Formula; Space group; Case; Theory; Result; experiment
C1 Cr3 P1; Cmcm, no. 63; double counting: fixed, bands: pbesol, kelvin: 600; PBEsol+DMFT at 600 K with a fixed double counting, paramagnetic; "PM-state E_gap (DMFT) 0.0 eV; effective mass enhancement from dynamical mean-field theory 2.27; electronic specific heat coefficient γ per formula unit from dynamical mean-field theory 39.3 mJ/(mol K²); largest dynamically screened local magnetic moment along a single axis in the paramagnetic phase (DMFT) 1.10 μ_B; largest equal-time local moment ⟨m_z²⟩^(1/2) from dynamical mean-field theory (DMFT) 2.29 μ_B"; -
ThFe intermetallic; Cmcm, no. 63; double counting: fixed, bands: r2scan, kelvin: 600; r2SCAN+DMFT at 600 K with a fixed double counting, paramagnetic; "PM-state E_gap (DMFT) 0.0 eV; largest dynamically screened local magnetic moment along a single axis in the paramagnetic phase (DMFT) 0.59 μ_B; largest equal-time local moment ⟨m_z²⟩^(1/2) from dynamical mean-field theory (DMFT) 1.88 μ_B"; -
MnGa4 intermetallic; Im-3m, no. 229; double counting: fixed, bands: r2scan, kelvin: 600; r2SCAN+DMFT at 600 K with a fixed double counting, paramagnetic; "PM-state E_gap (DMFT) 0.0 eV; largest dynamically screened local magnetic moment along a single axis in the paramagnetic phase (DMFT) 0.62 μ_B; largest equal-time local moment ⟨m_z²⟩^(1/2) from dynamical mean-field theory (DMFT) 1.99 μ_B"; MnGa4 (Im-3m): band gap = 0 eV (a metal, no gap)
Li2VMo3N6 (lithium vanadium molybdenum nitride); P63/mcm, no. 193; double counting: following, bands: pbesol, kelvin: 600; PBEsol+DMFT at 600 K, paramagnetic; "PM-state E_gap (DMFT) 0.0 eV; effective mass enhancement from dynamical mean-field theory 2.10; electronic specific heat coefficient γ per formula unit from dynamical mean-field theory 42.9 mJ/(mol K²); largest dynamically screened local magnetic moment along a single axis in the paramagnetic phase (DMFT) 0.90 μ_B; largest equal-time local moment ⟨m_z²⟩^(1/2) from dynamical mean-field theory (DMFT) 1.75 μ_B"; -
NbTe5 (niobium telluride); Cmcm, no. 63; -; r2SCAN+DMFT at 600 K with a fixed double counting, paramagnetic; "PM-state E_gap (DMFT) 0.0 eV; effective mass enhancement from dynamical mean-field theory 1.15; electronic specific heat coefficient γ per formula unit from dynamical mean-field theory 5.9 mJ/(mol K²); largest equal-time local moment ⟨m_z²⟩^(1/2) from dynamical mean-field theory (DMFT) 1.74 μ_B; largest dynamically screened local magnetic moment along a single axis in the paramagnetic phase (DMFT) 0.23 μ_B"; -
Co2FeNb3Te6 (cobalt iron niobium telluride); P31m, no. 157; double counting: fixed, bands: r2scan, kelvin: 600; r2SCAN+DMFT at 600 K with a fixed double counting, paramagnetic; "PM-state E_gap (DMFT) 0.0 eV; largest dynamically screened local magnetic moment along a single axis in the paramagnetic phase (DMFT) 0.59 μ_B; largest equal-time local moment ⟨m_z²⟩^(1/2) from dynamical mean-field theory (DMFT) 1.78 μ_B"; -
Fe2Rh3Si; P4/nmm; -; r2SCAN+DMFT at 600 K with a fixed double counting, paramagnetic; "PM-state E_gap (DMFT) 0.0 eV; largest equal-time local moment ⟨m_z²⟩^(1/2) from dynamical mean-field theory (DMFT) 2.96 μ_B; largest dynamically screened local magnetic moment along a single axis in the paramagnetic phase (DMFT) 2.78 μ_B"; -
KCo4O8; I4/m; j: 1.25, double counting: following, bands: r2scan, kelvin: 600; r2SCAN+DMFT at 600 K with J = 1.25 eV, paramagnetic; "PM-state E_gap (DMFT) 0.0 eV; largest dynamically screened local magnetic moment along a single axis in the paramagnetic phase (DMFT) 0.54 μ_B; largest equal-time local moment ⟨m_z²⟩^(1/2) from dynamical mean-field theory (DMFT) 1.46 μ_B"; -